Computed values

HfTiSe₂Te₂ in P2/m by PBE (remark: doubtful: the k-mesh, or the interpolation on it, may be too coarse) => DOS within ~0.2 eV of EF 0.310 states/eV per atom
(0001) GaAlO₃ surface in R3̄, slab thickness = 8.8 Å by SevenNet-l3i5 (machine-learned potential) => surface energy σ 0.9 J/m²
alpha-GeS, 2D sheet, 3L by PBE0@PBE => calculated lowest direct band-gap energy E_dir 2.653 eV [lab value: bulk GeS (Pnma): smallest direct gap = 1.6 eV (single crystal, room-temperature absorption)]
HfZr, (11-20) film, about 10 Å thick, with Ga for the outermost Hf by PBE => electron work function 3.6 eV
(110) ZrGeTe₄ surface in Cmc2₁, slab thickness = 11.6 Å by PW91 (remark: doubtful: it includes the strain energy of another functional's geometry) => surface energy σ 0.6 J/m²
bcc Fe in Im-3m, (001) surface, 5.6 Å film by PBEsol (remark: doubtful) => mean nearest-neighbour distance 2.407 Å, min. internuclear distance 2.407 Å
SnSi2 in Cm, P substituting for Si (site 6 of 8), 12.5% P by r2SCAN => DOS within ~0.4 eV of EF 0.144 states/eV per atom
calcite-type InBO₃, substitutional Hg on the B site (HgB), substituted fraction x = 1/8 by r2SCAN => total magnetic moment per cell 1 Bohr magnetons, largest local magnetic moment (spin contribution) 0.213 Bohr magnetons
CoCuAl in I4mm by PBE => lowest optical-branch frequency at the BZ center (negative for an imaginary mode) 196.5 cm⁻¹
AlInGa₂O₆ in R3 by MACE-MPA-0 (machine-learned potential) => formation energy per atom -2.2 eV per atom
MgZn₃O₄ in Pm3̄m by HSE06@PBE => calculated bandgap energy 2.8 eV [lab value: MgZn3O4 (alloy, P63mc): band gap = 3.83 eV (film, optical absorption)]
orthorhombic MnP in Pnma, (001) surface, 8.8 Å film by SevenNet-l3i5 (machine-learned potential) => surface energy σ 1.8 J/m²
HgZnSSe in P3m1 by PET-MAD-S 1.6 (machine-learned potential) => mean atomic volume 24 Å^3/atom
RbAlGeO₄ in P6₃ by PBE => compression modulus 57 GPa
alpha-PbO, 2D sheet, 1L by LDA => calculated lowest direct band-gap energy E_dir 2.632 eV [lab value: bulk PbO (P4/nmm): smallest direct gap = 2.84 eV (300 K, optical absorption)]
RbBSe3 in P21/c, (001) surface, 5.9 Å film by PBE => electron affinity χ 2.7 eV
(112̄0) AlWCN surface in P3m1, slab thickness = 9.4 Å by PBE => DOS within ~0.2 eV of EF 0.293 states/eV per atom
GaAl₅SbAs₅ in Pm by HSE06@PBE => calculated bandgap energy 1.5 eV
Ga₂AlPSb₂ in P3m1, substitutional Ge on the Sb site (GeSb) (next to 1 Al and 3 Ga), substituted fraction x = 1/8 by PBEsol+D3 => DOS within ~0.4 eV of EF 0.164 states/eV per atom
WMoN₂ in P3m1, substitutional Mn on the Mo site (MnMo), with 11.1% manganese by PBEsol => DOS within ~0.4 eV of EF 0.652 states/eV per atom, spin polarisation near the Fermi level -1.72 %, total magnetic moment per cell 1.029 Bohr magnetons, largest local magnetic moment (spin contribution) 1.121 Bohr magnetons
NaS2 in I-42d, neutral Na vacancy (6-fold site), 24-atom cell, Na-rich by SevenNet-0 (machine-learned potential) => formation enthalpy 1.9 eV
GeSi₅C₅Sn in P3m1, substitutional Sb on the Si site (SbSi) (site 1 of 5), substituted fraction x = 1/15 by LDA => DOS within ~0.4 eV of EF 0.183 states/eV per atom
Mg₂Hg₃ZnTe₆ in Cm by SevenNet-l3i5 (machine-learned potential) => mean atomic volume 35 Å^3/atom
Ta₃W₃N₄ in P4mm, substitutional O on the N site (ON) (site 4 of 4), with 12.5% oxygen by PBEsol => DOS within ~0.4 eV of EF 0.304 states/eV per atom
CdPt3 in Pm-3m, La substituting for Cd, 1 in 8 by PBE => DOS within ~0.4 eV of EF 0.766 states/eV per atom
ZrTiO4 in P2/c, neutral Zr vacancy, 36-atom cell by PBE => total magnetic moment per cell 0.000 Bohr magnetons, largest local magnetic moment (spin contribution) 0.000 Bohr magnetons
Hf₃ZrS₈, 2D sheet by r2SCAN => formation energy per atom -1.8 eV per atom
(100) LaPd₂Sb₂ surface in P4/nmm, slab thickness = 4.6 Å by PBE => electron work function 4.1 eV
(100) Sc₃Al₂N₅ surface in C2/m, slab thickness = 13.2 Å by MACE-MPA-0 (machine-learned potential) => surface energy σ 2.4 J/m²
YRu₂Si₂ in I4/mmm, substitutional Zr on the Y site (ZrY), substituted fraction x = 1/5 by PBEsol => energy of substitution 0.6 eV
Hf2SiGeO8 in Cmmm by PBE => CBM effective mass 0.39 m_e
Ba₂AlAs, slab model of the (010) surface, slab thickness of about 8 Å, indexed in the ordered cell, Al atoms nearest the surface replaced with Ga by PBE => mean nearest-neighbour distance 3.024 Å, thickness t measured between outermost atomic centres 5.193 Å, distance from a substituted site to the nearest host atom in the film 2.652 Å